Computed values

formula & space group & case & method & remark & result & measured \\
\hline
ordered SnS$_{1.25}$Se$_{0.75}$ & R3m & uniaxial strain ε = -2.25% along [1$\bar{1}$00] & r²SCAN & - & lattice constant a 7.381 Å; lattice constant c 18.58 Å; density 4.881 g/cm³; mean distance to the nearest neighbour 2.597 Å; shortest distance from Sn to its first shell of neighbours 2.555 Å; longest distance from Sn to its first shell of neighbours 2.712 Å & - \\
La3Mn2O7 & Cmcm & - & PBE+U & - & volume 13.9 Å³ per atom & - \\
Al2AsSb & C222 & - & GGA-PBEsol & - & lowest optical phonon at the zone centre (negative if imaginary) 66.86 cm⁻¹ & - \\
ordered Mg$_{0.25}$Cd$_{0.25}$Zn$_{0.5}$O & P1 & - & r²SCAN & - & formation energy -1.81 eV per atom & - \\
Al$_{2}$Ni & I4/mmm & -0.5% equibiaxial strain in (001) & r²SCAN & - & density of states within about 0.2 eV of the Fermi level 0.259 states/eV per atom; mean Fermi velocity 7.928 10⁵ m/s & - \\
BaMgO$_{6}$SrTe & F$\bar{4}$3m & - & HSE06@PBE & - & calculated band gap 3.63 eV & - \\
TaOS & Cmmm & - & GGA-PBEsol & doubtful: it includes the strain energy of another functional's geometry & formation energy -1.74 eV per atom & - \\
TaNbC2 & P-6m2 & - & PET-OMAD-S (machine-learned potential) & - & bulk modulus 240 GPa & - \\
germanium & - & - & r²SCAN & - & Poisson's ratio (Hill average) 0.202; Vickers hardness (empirical estimate) 8.331 GPa; longitudinal speed of sound in a polycrystal 5.297 km/s; transverse speed of sound in a polycrystal 3.237 km/s; elastic Debye temperature 374.7 K & Poisson's ratio = 0.207 (isotropic average of measured elastic constants), microindentation hardness = 7.644 GPa, longitudinal speed of sound = 5.41 km/s, transverse speed of sound = 3.1 km/s (293 K), Debye temperature = 360 K (approximate value) \\
CInSnV & P3m1 & at 2 gigapascals & r²SCAN & - & density of states within about 0.2 eV of the Fermi level 0.526 states/eV per atom; mean Fermi velocity 4.023 10⁵ m/s; spin polarisation near the Fermi level 28.58 %; largest spin moment on one atom 1.640 μB & - \\
F$_{6}$MnNaPb & P321 & - & r²SCAN & - & largest spin moment on one atom 3.770 μB & - \\
IrPdSi$_{2}$ & Pmm2 & - & TPSS & - & density of states within about 0.4 eV of the Fermi level 0.291 states/eV per atom & - \\
Al3Ni2 & R-3m & -1% uniaxial strain along [0001] & r²SCAN & - & calculated band gap 0.00 eV & - \\
Ga4TeSeS2 & P3m1 & +1.6% biaxial strain in the (0001) plane & vdW-DF2 & doubtful: the gap is so narrow that the bands may be inverted & hole mass (harmonic mean over directions) 0.181 m_e & - \\
AgFeO$_{6}$Si$_{2}$ & C2/c & - & r²SCAN & - & net magnetic moment 0.00 μB per atom & - \\
matlockite-type bismuthyl iodide & - & - & SevenNet-l3i5+D3(BJ) (machine-learned potential) & - & volume 24.1 Å³ per atom & volume = 24.16 Å³/atom (diffraction) \\